Computed values

## MgNb2Rh3 (P4/mmm)
HSE06 results
electronic DOS in a window of about ±0.2 eV centered on the Fermi energy: 0.692 states/eV per atom

## ScCuSnS3 (P21/m)
PBEsol results
remark: without LO-TO splitting
highest-frequency Γ mode without LO–TO splitting: 305 cm^-1

## Ba2GaSbO6 (Fm-3m)
HISS+SOC results
remark: doubtful
hole conductivity effective mass (directional harmonic mean): 1.030 mₑ

## YZn3Cu2 (Cmmm)
PBEsol results
elastic Debye temperature θD: 345.7 K

## Mg2Si2P3Sb (C2)
GW (G₀W₀@LDA) results
calculated Eg (direct): 1.535 eV

## NbAu5 (P2/m)
WC results
electronic DOS in a window of about ±0.4 eV centered on the Fermi energy: 0.771 states/eV per atom

## TiMn2Ga (Fm-3m)
r²SCAN results
remark: doubtful
formation energy from the elements: -0.29 eV atom⁻¹

## RbKNb2O6 (I4mm)
PBEsol results
highest zone-center phonon frequency of the computed cell: 868.5 cm^-1

## cubic tin(IV) oxide (Pa-3)
MS1 results
volume: 11.2 Å3/atom
experiment: SnO2 (P42/mnm): volume 11.92 Å³/atom (diffraction)

## CdHgSTe (R3m), -1.2% biaxial strain in the (10-10) plane
r²SCAN results
lattice parameter a: 4.442 angstrom
cell parameter along the c axis: 42.66 angstrom
mass per unit volume: 6.545 g cm⁻³
mean nearest-neighbour distance: 2.634 angstrom
minimum first-shell coordination distance d_min of Hg: 2.632 angstrom
maximum distance from Hg to its first-shell neighbors: 2.829 angstrom

## CoCuW2P4 (P-3m1)
r²SCAN results
formation energy from the elements: -0.36 eV atom⁻¹

## Sn4PbGeSi2 (Cm), biaxial ε∥ = -1.5%, (001) plane
HSE06 results
calculated electronic band gap: 0.00 eV

## Co2AlGe2 (P-3m1), biaxial ε∥ = +2%, (0001) plane
PBEsol+DMFT results
calculated electronic band gap: 0.00 eV

## ZrTiGe (P4/nmm)
r²SCAN results
volume: 18.1 Å3/atom

## Sc6Sb2PS3 (C2/m)
PBEsol results
lowest ω_opt(Γ) (< 0 if imaginary): 88.58 cm^-1

## Cd3In3P3SeS2 (Cm)
MACE-MPA-0 (machine-learned potential) results
transverse elastic wave velocity in the polycrystal: 2.078 km/s
elastic Debye temperature θD: 232.0 K

## MgFePt2 (P4/mmm), biaxial ε∥ = -0.5%, (001) plane
r²SCAN results
remark: without LO-TO splitting
highest-frequency Γ mode without LO–TO splitting: 306 cm^-1

## HfNH (F-43m)
SCAN results
calculated electronic band gap: 2.36 eV

## MgTlAsCl6 (P312)
LDA results
bulk modulus: 23 GPa

## Lu10PN (P2/m)
HSE06 results
calculated electronic band gap: 0.00 eV

## Bi2N (R-3m)
HISS results
calculated electronic band gap: 0.00 eV

## GaBP2 (R3m), uniaxial [1-100] strain of -1.5%
rev-vdW-DF2 results
E_strained − E_unstrained: 2.118 meV atom⁻¹
uniaxial stress (tension positive): -2.857 GPa

## TiO2(B) (C2/m), +1.5% uniaxial strain along [001], other dimensions held
GFN1-xTB (tight binding) results
E_strained − E_unstrained: 1.806 meV atom⁻¹
uniaxial stress (tension positive): 3.537 GPa

## Ga2AlBP4 (R3m), -2.25% biaxial strain in (11-20), no Poisson relaxation
HSE06 results
calculated Eg (direct): 1.627 eV